Simulation summary

HSE06 run on In2SiO [I-42d] finished: heat of formation = -0.36 eV per atom
r2SCAN run on ordered K2Si0.5Ge0.5P2 [I222] finished: low-frequency dielectric constant = 9.5
TM run on Al2Ta [Cmcm] (remark: doubtful: it includes the strain energy of another functional's geometry) finished: heat of formation = -0.26 eV per atom
PBEsol run on CuKCl2 [I-42d] finished: bulk modulus B = 24 GPa
HISS run on Al2AgSc3 [P4/mmm] (remark: doubtful: it relaxed to a cell whose proportions differ from the given one's by over 8%) finished: calculated energy gap = 0.00 eV
HISS+SOC run on PtTaS3Se [P3m1] finished: DOS within ~0.2 eV of E_F = 0.355 states/eV per atom
PBEsol run on Zn2MgSe2Te [Imm2] finished: heat of formation = -0.71 eV per atom
r2SCAN+rVV10 run on AlMn2B2 MAB phase, +3% biaxial strain parallel to (001), zero out-of-plane strain finished: DOS within ~0.2 eV of E_F = 0.708 states/eV per atom, spin polarization near E_F = -47.09 %, maximum local spin moment = 2.285 μB; vs expt.: unstrained AlMn2B2 (Cmmm): ordered moment 0.71 μB (for Mn, at 1.6 K, by neutron diffraction)
PBEsol run on MoSi2C3 [P3m1] finished: DOS within ~0.2 eV of E_F = 0.241 states/eV per atom, polycrystalline shear modulus in the Voigt-Reuss-Hill approximation = 125.2 GPa, Young's modulus (Voigt–Reuss–Hill average) = 316.7 GPa, elastic stiffness c11 = 426.5 GPa, elastic stiffness c12 = 133.1 GPa, elastic stiffness c13 = 106.9 GPa
HSE06 run on Fe3RuGa12 [Amm2] finished: Γ-point frequency of the computational cell's topmost phonon branch = 347.9 1/cm, energy relative to the composition-weighted average of FeGa3 and RuGa3 in their P42/mnm forms = 3.672 meV atom⁻¹
optB86b-vdW+SOC run on FeMnSi4 [P4/mmm] finished: net magnetization = 0.07 μB per atom
SG4 run on HgPtTi [P4/nmm] finished: DOS within ~0.2 eV of E_F = 0.891 states/eV per atom